Formula  Space group  System  Theory  Remark  Result  measured
HgZnSeTe  P3m1  -  PBEsol  without LO-TO splitting  highest Γ-point phonon frequency 176 cm^-1  -
Be<sub>4</sub>TeO<sub>7</sub>  F-43m  at 6 GPa  PBEsol  -  a 7.531 angstrom; calculated density 4.287 g cm⁻³; nearest-neighbor distance averaged over all atoms 1.638 angstrom; minimum first-shell distance around Te 1.917 angstrom; longest center-to-vertex distance in the Te coordination polyhedron 1.917 angstrom; dilatation ΔV/V -2.894 %  Be4TeO7 (F-43m) at ambient pressure: a = 7.577 Å (diffraction); Be4TeO7 (cubic, F-43m) at ambient pressure: density = 4.2 g/cm³ (powder, measured density)